First-principles data

1. CuPt-ordered InP0.5As0.5, (11-20) facet, 6.3 Å film: PBEsol electron affinity 4.64 eV
2. Ni3In2S2 (R-3m), neutral N interstitial, 28-atom cell, from the pure elements: r²SCAN formation energy 2.82 eV
3. ordered GeS0.5Se0.5 (P2_1/m), two-dimensional crystal, 2 layers: HSE06@PBE ionization energy 4.86 eV; vs experiment: GeS0.5Se0.5 (alloy, Pnma): ionisation energy 5.6 eV (XPS)
4. hexagonal diamond Si (P63/mmc), Ga substituting for Si, 1 in 36: WC calculated widest gap near the Fermi level 0.382 eV, calculated gap between filled and empty levels 0.000 eV; vs experiment: undoped Si (4-layer polytype, P63/mmc): band gap 1.2 eV (optical transmission)
5. ordered Ta0.5Nb0.5As0.5P0.5 (Imm2): PBE lattice constant a 3.391 Å, lattice constant b 3.415 Å, lattice constant c 11.61 Å, density 9.381 g/cm³, mean distance to the nearest neighbour 2.564 Å, shortest distance between two atoms 2.535 Å
6. Ni4CoFe3 (Pm): PET-OMat-S (machine-learned potential) bulk modulus 161 GPa
7. InAlBAs3 (P3m1), (11-20) surface, 7.9 Å film: PBE mean distance to the nearest neighbour 2.305 Å, distance between the film's outermost nuclei 7.187 Å, shortest distance between two atoms 2.050 Å
8. IrRuSi2 (P4/mmm), (110) facet, 6.3 Å film: r²SCAN work function 5.02 eV
9. BAl5N6 (R3), neutral B vacancy, 48-atom cell: PBE net spin moment of the cell 3 μB, largest spin moment on one atom 0.406 μB
10. L10 FeNi (P4/mmm), (110) facet, 7.0 Å film: PBEsol mean distance to the nearest neighbour 2.436 Å, distance between the film's outermost nuclei 5.243 Å, shortest distance between two atoms 2.425 Å
11. Bi2Sb2STe5 (Cm), neutral Sb interstitial, 30-atom cell, from the pure elements: PET-MAD-S 1.6+D3(BJ) (machine-learned potential) formation energy 1.64 eV
12. hexagonal LaCl3 (P63/m), neutral Cl vacancy, 24-atom cell, La-rich: PBE (remark: doubtful: it includes the strain energy of another functional's geometry) formation energy 0.58 eV
13. Al2NP (P3m1), (11-20) facet, 7.0 Å film: LDA electron affinity 3.83 eV
14. Bi2S3 (R-3m), two-dimensional crystal, 3 layers: r2SCAN+rVV10 ionization energy 6.33 eV
15. SrSiN2 (P2_1/c): PBEsol lattice constant a 5.940 Å, lattice constant b 7.258 Å, lattice constant c 5.511 Å; vs experiment: a = 5.975, b = 7.283, c = 5.497 Å (150 K, X-ray diffraction, on the paper's own axes)
16. ordered Hf0.5Zr0.5GeO4 (I-4), Al_{Ge} defect (site 2 of 2), 1 in 4: PET-OMat-S (machine-learned potential) substitution energy -1.44 eV
17. ordered Mg0.5Zn0.5F2 (Cmmm), (100) facet, 13.4 Å film: PBE electron affinity 4.67 eV
18. ordered W0.5Mo0.5Te2 (P-3m1), Bi_{Mo} defect, 25% Bi: rev-vdW-DF2 (remark: doubtful) net spin moment of the cell 0.096 μB, largest spin moment on one atom 0.031 μB
19. MgTa2O6 (P42/mnm): SevenNet-l3i5 (machine-learned potential) volume 11.8 Å³/atom; vs experiment: volume 11.38 Å³/atom (diffraction)
20. InCuAuLi (F-43m): PBEsol density of states within about 0.2 eV of the Fermi level 0.258 states/eV per atom, mean Fermi velocity 12.33 10⁵ m/s
21. Al4CoIr (P4/mmm): PBE density of states within about 0.4 eV of the Fermi level 0.383 states/eV per atom
22. RuMo (P-6m2), W_{Mo} defect, 1 in 18: rev-vdW-DF2 density of states within about 0.4 eV of the Fermi level 0.943 states/eV per atom
23. MoN (P63/mmc), neutral Mo vacancy (site 1 of 2), 32-atom cell: PBE density of states within about 0.4 eV of the Fermi level 0.388 states/eV per atom
24. ordered Ba0.25Ca0.75TiO3 (Im-3m): r²SCAN formation energy -3.38 eV/atom